DFT results

[DFT (PBE)] Ni₉V₂Ti [R-3m]: volume = 11 Å3/atom
[rVV10] MoCrO₆ [P2₁/m]: volume = 12 Å3/atom
[r2SCAN meta-GGA] GaInPSb [Pmm2]: volume = 27 Å3/atom
[SCAN] CuPt-ordered Ga₂PAs, (0001) biaxial strain, ε = +2%: volume = 22 Å3/atom
[DFT (PBEsol)] Al₂GaAsSb₂ [Imm2], at 3 gigapascals: volume = 26 Å3/atom
[PET-OMAD-S (machine-learned potential)] AuAgO [Cmme], ε_[100] = +2.4%, uniaxial: volume = 17 Å3/atom
[DFT-LDA] SnSiO4 [F-43m]: volume = 22 Å3/atom
[DFT-LDA] ZrSnS2Se2 [Pm], +3.6% biaxial strain in the (100) plane: volume = 24 Å3/atom
[DFT (PBEsol)] Sn₃SiO₈ [Cmmm]: volume = 11 Å3/atom
[r2SCAN meta-GGA] WNbSi₄ [C2/m], (001) biaxial strain, ε = -2%: volume = 14 Å3/atom
[PET-MAD-S 1.6 (machine-learned potential)] Ti₂ZrBa₃O₉ [Cmm2]: volume = 14 Å3/atom
[MACE-MPA-0 (machine-learned potential)] AlSc₂N₃ [I-4m2] (remark: doubtful: it relaxed to a cell whose proportions differ from the given one's by over 8%): volume = 13 Å3/atom
[r2SCAN meta-GGA] AuBS₂ [P3m1]: volume = 16 Å3/atom
[PET-OMat-S (machine-learned potential)] KRu4O8 [I4/m], +0.5% uniaxial strain along [001]: volume = 12 Å3/atom [measured: unstrained KRu4O8 (I4/m): volume 11.75 Å³/atom (diffraction)]
[MACE-MPA-0+D3(BJ) (machine-learned potential)] WS2 [P63/mmc], -2.4% biaxial strain in the (0001) plane: volume = 17 Å3/atom [measured: unstrained WS2 (P63/mmc): volume 17.68 Å³/atom (diffraction)]
[SevenNet-l3i5 (machine-learned potential)] GeTiO3 [Pm-3m]: volume = 12 Å3/atom